Computed values

cubic CsKTe in F-43m | PET-OMat-S+D3(BJ) (machine-learned potential) | volume: 51.7 Å^3/atom
orthorhombic AsB3N2 in C222 | DFT-r2SCAN | volume: 8.3 Å^3/atom
tetragonal Ge2Si3Sn in I-4m2, -2.4% uniaxial deformation along [001] | DFT-HSE06 | volume: 22.8 Å^3/atom
tetragonal Mo3Ti in P4/nmm | N12 | volume: 15.4 Å^3/atom
monoclinic S4TeZr in P2/m | optB88-vdW | volume: 23.8 Å^3/atom
ZnTe in P3m1 | CHGNet 0.3.0+D3(BJ) (machine-learned potential) | volume: 28.3 Å^3/atom [experimental value: ZnTe (F-43m): volume = 28.22 Å³/atom (diffraction)]
tetragonal PdRuTi4 in P4/mmm, (001)-plane biaxial strain: -3% | PET-MAD-S 1.6 (machine-learned potential) | volume: 15.5 Å^3/atom
tetragonal CaS3Sn2 in I4/mmm | mBEEF | volume: 24.6 Å^3/atom
tetragonal Cu2W in I4/mmm | DFT-r2SCAN | volume: 13.0 Å^3/atom
tetragonal Al4Cu4Mo3V in I4mm, at a pressure of 4 GPa | DFT-r2SCAN | volume: 13.5 Å^3/atom
Sc2RuNi in P4/mmm, at 5 GPa | r2SCAN+rVV10 | volume: 15.3 Å^3/atom
hexagonal CeCuGe in P6_3/mmc, (0001)-plane biaxial strain: -0.8% | PET-OMat-S (machine-learned potential) | volume: 20.5 Å^3/atom [experimental value: unstrained CeCuGe (P63/mmc): volume = 20.97 Å³/atom (diffraction)]
cubic CdMg3Te4 in P-43m, -0.5% uniaxial deformation along [111] | WC | volume: 34.0 Å^3/atom
monoclinic CaI4Tl2 in C2/m, at a pressure of 2 GPa | OFR2 | volume: 35.3 Å^3/atom
orthorhombic HfNZr2 in Immm | DFT-r2SCAN | volume: 18.1 Å^3/atom
rhombohedral Ba2FN in R-3m, (0001)-plane biaxial strain: +2.4% | PET-MAD-S 1.6 (machine-learned potential) | volume: 23.9 Å^3/atom
B3 AlAs, (111)-plane biaxial strain: +1% | MACE-MPA-0+D3(BJ) (machine-learned potential) | volume: 23.0 Å^3/atom [experimental value: unstrained AlAs (F-43m): volume = 22.67 Å³/atom (diffraction)]
cubic PtRh in Pm-3m | DFT-PBEsol | volume: 14.6 Å^3/atom
cubic AuMg2Rh in Fm-3m | DFT (LDA) | volume: 15.2 Å^3/atom
tetragonal IrMnRu2V2 in I4/mmm | DFT-r2SCAN (remark: not the ground state) | volume: 13.7 Å^3/atom
AlB2N2P in I-4m2, +1.5% uniaxial strain along [110] | PET-OMAD-S+D3(BJ) (machine-learned potential) | volume: 9.3 Å^3/atom
cubic Cu6In2N in Fm-3m | PET-OMAD-S (machine-learned potential) | volume: 12.9 Å^3/atom
cubic Hf2VW in Fm-3m | optPBE-vdW | volume: 18.6 Å^3/atom
orthorhombic Al2As3B in Imm2, (100)-plane biaxial strain: +1% | TM | volume: 19.6 Å^3/atom